[GGA-PBE] Mg2GeSiO6 (space group R3), In substituting for Si (In_Si), 1/4 substitution: lattice parameter a = 4.981 angstrom, lattice constant c = 13.92 angstrom, ⟨d_NN⟩ (dopant site, 6-fold coordination) = 2.133 angstrom, volume change per atom = 4.410 %
[r2SCAN+D3(BJ)] GeCrTe3 (space group R-3), atomically thin sheet, 1-layer: ionization potential = 5.1 eV
[GGA-PBE] anatase TiO2(110) slab, 6.7 Å thin film: calculated minimum direct band gap = 2.207 eV [experimental value: bulk TiO2 (anatase, I41/amd): smallest direct gap 3.98 eV (experiment quoted from earlier work)]
[PBE+D3(BJ)] wurtzite CdO(10-10) slab (space group P6_3mc), 6.3 Å thin film: CBM depth below vacuum = 5.2 eV